Rb6FeSb3 (P2_1/m) / PBE / lattice constant a 10.80 Å / lattice constant b 6.299 Å / lattice constant c 12.45 Å / β of the conventional cell 102.5 °
Zn3Cd3STe5 (Pmmm) / PBE / formation energy -0.23 eV per atom
GaAlPAs (Pmm2), -0.8% uniaxial strain along [010] / PBEsol (remark: doubtful) / static dielectric constant 12.5
HgPb2TeO6 (Fm-3m) / HSE06 / calculated smallest direct gap 1.339 eV
WReS4 (R3m) / LAK (remark: doubtful: it includes the strain energy of another functional's geometry) / formation energy -0.56 eV per atom
SrBiO2I (Cmcm), [100] axis strained uniaxially by -1.5% / PBEsol / mean electron effective mass 0.52 electron masses
ordered ScGe0.5Si0.5 (Amm2), under biaxial strain of -0.5% in the (001) plane / MACE-MPA-0 (machine-learned potential) / energy relative to the unstrained cell 0.683 meV/atom / mean in-plane stress, positive in tension -1.184 GPa
Si2C (P3m1) / PBEsol / lattice constant a 3.058 Å / lattice constant c 18.68 Å / density 2.993 g/cm³ / mean distance to the nearest neighbour 1.985 Å / shortest distance from Si to its first shell of neighbours 1.875 Å / longest distance from Si to its first shell of neighbours 2.608 Å
In5AlP6 (P-4m2), at p = 6 GPa / PBEsol / lattice constant a 4.013 Å / lattice constant c 16.96 Å / density 4.784 g/cm³ / mean distance to the nearest neighbour 2.443 Å / shortest distance from In to its first shell of neighbours 2.476 Å / longest distance from In to its first shell of neighbours 2.485 Å
Pb3ZrTi2O9 (Cmm2) / PBEsol (remark: doubtful: it includes the strain energy of another functional's geometry) / formation energy -2.45 eV per atom
Ge4SSe3 (Pm), +1.2% uniaxial strain along [100] / LDA / volume 20.9 Å³ per atom
hexagonal NiTe, [0001] axis strained uniaxially by -1% / PET-OMat-S (machine-learned potential) / lowest optical phonon at the zone centre (negative if imaginary) 95.54 cm⁻¹
SnPtS4 (P-3m1) / PBE+D3(BJ) / elastic constant C13 22.86 GPa / elastic constant C33 29.82 GPa / elastic constant C44 16.71 GPa / Poisson's ratio (Hill average) 0.235
Co3Ni3PdZn (P4mm), under biaxial strain of -1.5% in the (110) plane / PBEsol / lattice constant a 2.542 Å / lattice constant c 13.80 Å / density 9.780 g/cm³ / mean distance to the nearest neighbour 2.434 Å / shortest distance from Co to its first shell of neighbours 2.388 Å / longest distance from Co to its first shell of neighbours 2.615 Å
Sr2ZrSnO6 (P4/mmm) / r2SCAN / mean electron effective mass 0.33 electron masses
W2Mo2S3Se5 (Pm), under biaxial strain of -1.2% in the (001) plane / PBE+D3(BJ) / hole mass (harmonic mean over directions) 0.934 m_e / energy relative to the unstrained cell 4.409 meV/atom / mean in-plane stress, positive in tension -3.076 GPa
ordered Ge0.1875Si0.8125 (Cm) / GFN1-xTB (tight binding) / hole mass (harmonic mean over directions) 0.255 m_e
CsCl-type ZrRu / PBEsol / elastic constant C44 68.01 GPa / Poisson's ratio (Hill average) 0.314 / longitudinal speed of sound in a polycrystal 5.739 km/s / transverse speed of sound in a polycrystal 2.988 km/s / elastic Debye temperature 388.2 K
Al3V3N8 (Pm) / PBE / calculated band gap 0.48 eV
CsRbPb2Cl6 (P4/mmm) / PBEsol / volume 35.2 Å³ per atom
Ca2TiMnO6 (P4/mmm) / HSE03 (remark: not the ground state) / largest spin moment on one atom 2.458 μB
YNiBi (F-43m), cell parameters taken from YPtBi / BLYP / lowest optical phonon at the zone centre (negative if imaginary) 84.14 cm⁻¹
NbReSSe3 (P3m1) / PBE+D3(BJ) / density of states within about 0.2 eV of the Fermi level 0.737 states/eV per atom / spin polarisation near the Fermi level 6.77 % / largest spin moment on one atom 0.195 μB
Mg2CdSn5O8 (Pm), at p = 2 GPa / r²SCAN+D3(BJ) / longest distance from Cd to its first shell of neighbours 2.276 Å / change in volume -4.724 %
Re2HfMoS4Se4, atomically thin sheet / LDA (remark: doubtful) / electron affinity 4.64 eV
H12CuGeN2O6 (P-1) / rev-vdW-DF2 / net magnetic moment 0.05 μB per atom
Ca2ZnF6 (Immm) / PBE0@PBE / calculated smallest direct gap 8.576 eV
PbAl2SnO6 (R32) / PBEsol / lattice constant a 5.295 Å / lattice constant c 13.14 Å / density 7.433 g/cm³ / mean distance to the nearest neighbour 1.976 Å
α-Ta5Si3 / LDA / calculated band gap 0.00 eV [experiment: band gap 0 eV (metallic, no gap)]
Al8N5P3 (P3m1) / PET-OMat-S (machine-learned potential) / shear modulus (Hill average) 52.59 GPa / Young's modulus (Hill average) 138.1 GPa / elastic constant C11 197.5 GPa / elastic constant C12 64.18 GPa / elastic constant C13 88.72 GPa / elastic constant C33 239.0 GPa
Ta3VO10 (Pm), +2% biaxial strain in the (001) plane / PBE0 / calculated band gap 3.59 eV
LuVO4 (P21) / PBE / volume 11.7 Å³ per atom [experiment: LuVO4 (I41/amd): volume 12.80 Å³/atom (298 K, diffraction)]